Simulation summary

rock-salt MnO [Fm3̄m, #225], on the r2SCAN+U structure by HSE06 => calculated E_g^dir 3.56 eV
YNiAl₂ [Cmcm, #63] by r²SCAN => a-axis length 4.028 Å, b 10.309 Å, c-axis length 6.837 Å
B1 KF by rVV10 => a-axis length 5.312 Å; vs experiment: a = 5.347 Å (298 K)
NH₄Cl [P4̄3m, #215] by BEEF-vdW => mean atomic volume 10 Å^3/atom
Bi₂MnTe₄ [R3̄m, #166] by r2SCAN+D3 (remark: D3 may have made this false; without LO-TO splitting) => top zone-centre optical mode 158 cm-1
CsH2PO4 [P21/m] by revPBE+D3 => a-axis length 4.953 Å, b 6.447 Å, c-axis length 7.888 Å, lattice parameter β 107.31 degrees; vs experiment: a = 7.899, b = 6.325, c = 4.89 Å (200 K, experimental value quoted from Frazer et al., on the paper's own axes)
Pt₂Al₃ [P3̄m1, #164] by OFR2 => enthalpy of formation -1.0 eV/atom; vs experiment: formation enthalpy -475 kJ/mol (quoted from the de Boer and Pretorius compilations)
monoclinic ZnWO₄ by PBE+U => longitudinal velocity of sound 5.05 km s⁻¹, transverse sound velocity 2.42 km s⁻¹, characteristic Debye temperature Θ 354 K
layered perovskite La₂Ti₂O₇ [P2₁, #4] by B3LYP => calculated E_g 4.9 eV; vs experiment: band gap 3.8 eV (monoclinic perovskite)
orthorhombic perovskite SrPbO₃ by rev-vdW-DF2 => enthalpy of formation -1.9 eV/atom; vs experiment: formation enthalpy -949.4 kJ/mol (powder, 298.15 K, isoperibol solution calorimetry in 6M HCl)
spinel FeCr₂O₄ by r²SCAN => mean atomic volume 10 Å^3/atom; vs experiment: volume 10.50 Å³/atom (diffraction)
Fe2CoGa [F-43m] by MS2 => a-axis length 5.680 Å
KAl3(SO4)2(OH)6 [R-3m] by PBE+D3, Reuss's bound, as under hydrostatic pressure => bulk modulus 56 GPa
Tl2O3 [Ia-3] by HSE06+D3 => calculated E_g^dir 0.38 eV; vs experiment: band gap 1.6 eV (avicennite)
monoclinic WO3 [P21/c] by vdW-DF2 (remark: it relaxed far from the starting structure) => mean atomic volume 14 Å^3/atom; vs experiment: volume 13.22 Å³/atom (diffraction)
γ-Sn₃N₄ by rev-vdW-DF2 => bulk modulus 165 GPa; vs experiment: bulk modulus 149 GPa (γ, spinel, equation of state)